Task: estimate the WC result for Cu3CoSe4 [P-43m] (remark: doubtful: it includes the strain energy of another functional's geometry).
Answer: enthalpy of formation -0.1 eV atom⁻¹

Q: What does r²SCAN give for SnPtBaGe2 [I4mm]?
A: The lattice parameter a is 4.733 angstrom and the lattice parameter c is 10.49 angstrom.

Q: What does SevenNet-l3i5 (machine-learned potential) give for Co3GaAl3 [R-3m]?
A: The enthalpy of formation is -0.5 eV atom⁻¹.

Task: estimate the PBEsol result for a neutral Al vacancy defect (VAl) (site 1 of 3) in Al5Ru6P [Immm] (24-atom cell, μi = μi(pure element)).
Answer: defect formation enthalpy ΔHf 3.6 eV

Q: What does r²SCAN give for Zn2AuPt3 (110) [P4/mmm] (4.0 Å thick layer)?
A: The average nearest-neighbor distance is 2.658 angstrom, the film thickness (nucleus to nucleus) is 2.300 angstrom and the minimum nearest-neighbour distance is 2.613 angstrom.

Task: estimate the PBEsol result for Zn2HgS3 [Fdd2].
Answer: enthalpy of formation -0.6 eV atom⁻¹

Q: What does r²SCAN+D3(BJ) give for a substitutional Sb impurity at the Mo site (SbMo) (next to 3 S and 3 Se) in Mo3NbS4Se4 [P-6m2] (8.33% Sb-doped)?
A: The density of states N(E) averaged over approximately EF ± 0.4 eV is 0.279 states/eV per atom.

Q: What does r²SCAN give for Ni2IrLa (11-20) [R3m] (4.2 Å thick layer)?
A: The density of states N(E) averaged over approximately EF ± 0.2 eV is 1.176 states/eV per atom.

Q: What does r²SCAN+rVV10 give for Sn4PtIr (101) [P4/mmm] (3.7 Å thick layer)?
A: The surface energy γ is 1.0 J/m2.

Task: estimate the PBEsol result for a film, in (001) orientation, of Co2Zr2Sc3 (thickness: approx. 15 Å, indexing: ordered cell).
Answer: lattice parameter a 3.241 angstrom, lattice parameter b 10.90 angstrom, average nearest-neighbor distance 2.507 angstrom and thickness between the outermost atoms 13.56 angstrom

Q: What does HSE06 give for a substitutional Ru impurity at the Ir site (RuIr) (site 2 of 3) in Ir5Cr [P4/mmm] (substitution level 1/45)?
A: The ΔE_sub is -0.1 eV.

Task: estimate the HSE06 result for a substitutional S impurity at the C site (SC) in 2H-carborundum (substitution level 1/18).
Answer: calculated maximum bandgap in the neighbourhood of the Fermi energy 2.689 eV and calculated energy gap between occupied and unoccupied states 0.000 eV
Experiment gives undoped SiC (2H, P63mc) a band gap of 3.3 eV (indirect).

Q: What does BEEF-vdW give for VTi2C2 (001) [C2/m] (22.1 Å thick layer)?
A: The density of states N(E) averaged over approximately EF ± 0.2 eV is 0.685 states/eV per atom.

Task: estimate the HSEsol result for a film, in (101) orientation, of Al4Rh5Zr (thickness ≈ 9 Å, indices referred to the ordered cell, Mg substituted for the outermost Al).
Answer: WF 3.6 eV

Task: estimate the HSE06 result for V3GaC [Cmcm] (remark: doubtful: it includes the strain energy of another functional's geometry).
Answer: enthalpy of formation -0.5 eV atom⁻¹

Task: estimate the HSE06 result for the (11-20) surface of CsBr3 (caesium tribromide) [R-3m] (16.0 Å thick layer).
Answer: calculated Eg (direct) 3.164 eV

Task: estimate the r²SCAN+rVV10 result for CrSr2BaF8 (110) [P-1] (3.5 Å thick layer).
Answer: surface energy γ 0.5 J/m2

Task: estimate the HSE03 result for W5V4 (010) [C2/m] (6.5 Å thick layer).
Answer: calculated energy gap 0.0 eV

Q: What does PBEsol give for neutral antisite Si on the C sublattice (SiC) (site 2 of 2) in Ge2Si3C3 [Amm2] (calculated in a cell of 32 atoms)?
A: The density of states N(E) averaged over approximately EF ± 0.4 eV is 0.119 states/eV per atom.

Q: What does PBEsol give for ordered In0.75Al0.25As0.5Sb0.5 (11-20) [P3m1] (6.6 Å thick layer)?
A: The IP is 5.0 eV.

Q: What does r²SCAN give for ordered In0.5Al1.5NAs [P3m1] (remark: doubtful: it includes the strain energy of another functional's geometry)?
A: The enthalpy of formation is -0.4 eV atom⁻¹.

Q: What does AM05 give for PbCaSr [Pnma]?
A: The calculated maximum bandgap in the neighbourhood of the Fermi energy is 0.286 eV and the calculated energy gap between occupied and unoccupied states is 0.286 eV.

Q: What does vdW-DF3-opt1 give for BiBaS2F (100) [P4/nmm] (8.4 Å thick layer) (remark: doubtful: it includes the strain energy of another functional's geometry)?
A: The surface energy γ is 0.5 J/m2.

Q: What does LDA give for ordered Mg0.4Zn0.6S0.4Te0.6 (11-20) [R3m] (8.4 Å thick layer)?
A: The EA is 3.5 eV.

Task: estimate the r²SCAN result for a substitutional In impurity at the B site (InB) in Ga3BP4 [Amm2] (substitution level 1/4).
Answer: calculated maximum bandgap in the neighbourhood of the Fermi energy 1.412 eV and calculated energy gap between occupied and unoccupied states 1.412 eV

Q: What does r²SCAN+D3(BJ)-ATM+SOC give for Te substituting for Sb in Al6PAs4Sb [Pm] (1 in 4) (remark: doubtful: it includes the strain energy of another functional's geometry)?
A: The ΔE_sub is 0.3 eV.

Task: estimate the HSE06+D3(BJ) result for a neutral Se vacancy defect (VSe) (site 1 of 2) in ordered MoS1.5Se0.5 [R3m] (calculated in a cell of 36 atoms).
Answer: calculated maximum bandgap in the neighbourhood of the Fermi energy 0.720 eV and calculated energy gap between occupied and unoccupied states 0.720 eV
In the lab, MoS1.5Se0.5 (alloy, P63/mmc) shows an optical gap of 1.79 eV (1 layer, photoluminescence).

Task: estimate the PBEsol result for Hg3S2Te [Cc].
Answer: compression modulus 53 GPa

Q: What does r²SCAN+SOC give for neutral antisite Ru on the Al sublattice (RuAl) (next to 10 Al and 1 Ru) in Al12NiRu [Amm2] (42-atom cell, μi = μi(pure element)) (remark: doubtful: it includes the strain energy of another functional's geometry)?
A: The defect formation enthalpy ΔHf is -1.8 eV.

Q: What does PBEsol give for AlGaNP [Pmc21]?
A: The compression modulus is 122 GPa.

Task: estimate the SevenNet-l3i5+D3(BJ) (machine-learned potential) result for ordered In0.6Ga0.4As0.5P0.3Sb0.2 [Cm].
Answer: enthalpy of formation -0.2 eV atom⁻¹

Q: What does HSE06+D3(BJ) give for an atomically thin sheet of MoNb2Se6 [C2/m] (2 ML)?
A: The calculated energy gap is 0.0 eV.